Simulation summary

trigonal Se (space group P3121) was studied in DFT-PBEsol (remark: doubtful: it relaxed to a cell whose proportions differ from the given one's by over 8%), where its volume equals 24.0 Å³ per atom. Experiment gives it a volume of 27.10 Å³/atom (diffraction).
Within DFT (LDA), NbNiSi (space group F-43m) is found to have a volume of 14.5 Å³ per atom.
Mg3Cd3S5Se (space group P3m1) was studied in PET-OMat-S (machine-learned potential), where its bulk modulus equals 52 GPa.
Ta3Al3C5 (space group P63/mmc) (-1% uniaxial strain along [1-100]) was studied in DFT-PBEsol, where its lattice constant a equals 3.219 Å, its lattice constant c equals 26.76 Å, its density equals 9.399 g/cm³, its mean distance to the nearest neighbour equals 2.073 Å, its shortest distance from Al to its first shell of neighbours equals 1.864 Å and its longest distance from Al to its first shell of neighbours equals 2.041 Å.
Within PBE+D3(BJ), Ag1 F6 K1 Si1 (space group F4̄3m) is found to have a lowest optical phonon at the zone centre (negative if imaginary) of -57.16 cm⁻¹.
C5 Mo2 Si2 Ti1 (space group R3m) (+1.5% uniaxial strain parallel to [11̄00]) was studied in DFT-PBE, where its volume equals 12.0 Å³ per atom.
3R-molybdenum(IV) selenide (biaxial ε∥ = +0.75%, (0001) plane) was studied in rev-vdW-DF2, where its lowest optical phonon at the zone centre (negative if imaginary) equals 162.1 cm⁻¹.
Nb3 O8 Ta1 (space group P2/m) was studied in r2SCAN+D3(BJ)-ATM (remark: doubtful: it includes the strain energy of another functional's geometry), where its formation energy equals -2.78 eV per atom.
yttrium monoaluminate (YAlO₃) (space group R32) was studied in MACE-MPA-0+D3(BJ) (machine-learned potential), where its bulk modulus equals 181 GPa. Measurements on YAlO3 (Pnma) find a bulk modulus of 192 GPa (isothermal equation of state from diffraction to 8.8 GPa).
Within DFT (r2SCAN), Hf2 S5 Se3 W1 Zr1 (space group Pm) (remark: doubtful: it includes the strain energy of another functional's geometry) is found to have a formation energy of -1.24 eV per atom.
Within DFT-PBEsol, Br3 Cl3 Cs3 Lu1 (space group R3m) is found to have an electron effective mass of 0.42 electron masses.
C2 V1 Zr1 (space group P4/mmm) (at the lattice parameters of ZrTaC₂) was studied in DFT-PBEsol, where its mean distance to the nearest neighbour equals 2.265 Å and its mean distance from the V site to its 6 nearest neighbours equals 2.273 Å.
ZnHgSe2 (space group P4/mmm) (at 1.5 GPa) was studied in MACE-MPA-0 (machine-learned potential), where its volume equals 21.8 Å³ per atom.
Within r2SCAN+rVV10, epsilon-molybdic oxide (-0.8% uniaxial strain parallel to [010]) (remark: without LO-TO splitting) is found to have a highest zone-center phonon of 1049 cm⁻¹. When unstrained MoO3 (orthorhombic alpha, Pnma) is measured, the highest zone-centre phonon is 996 cm⁻¹ (300 K, micro-Raman).
Within hybrid DFT (HSE06), Pb2 S1 Se1 (space group P3m1) is found to have a calculated smallest direct gap of 0.340 eV. Experimentally, PbS0.5Se0.5 (alloy, Fm-3m) has a band gap of 0.33 eV (300 K).
PtAuSn8 (space group C222) (+2.4% biaxial strain in the (010) plane) was studied in DFT-PBE, where its energy relative to the unstrained cell equals 8.586 meV/atom and its mean in-plane stress, positive in tension equals 2.280 GPa.